Calculated properties

Compound & Symmetry & Case & Theory & Calculated Eg [eV] & expt. \\
\hline
CdHfF₆ & P4/mmm & ordered P4/mmm structure with 33% unlike-atom pairs & HSE06 & 1.36 & - \\
post-perovskite magnesium metagermanate & - & (001) in-plane biaxial strain of +1%, no out-of-plane cell relaxation & MN15 & 6.87 & unstrained MgGeO3 (Pbca): optical gap 5.68 eV (polycrystal, 295 K, diffuse reflectance) \\
La3Au3AsP2H3 & R3 & - & HSEsol & 0.60 & - \\
Nb₃Mn₅Co₃Zn & P3m1 & - & HSE06 & 0.00 & - \\
InGaN₂ & R3m & +3.6% shear, axes [112̄0] and [11̄00] & HSE06@PBE & 1.06 & In0.5Ga0.5N (alloy, wurtzite, P63mc): band gap 1.75 eV (film, 295 K, optical absorption) \\
Ga₇AlS₈ & P3m1 & biaxially strained by -1% in the (0001) plane & HSE06+D3 & 2.38 & - \\
BaLaBiZrO6 & R3 & - & HSE06 & 4.46 & - \\
Ga2Se2Te & I41md & -1.5% biaxial strain in the (001) plane & evGW0@r2SCAN & 3.06 & - \\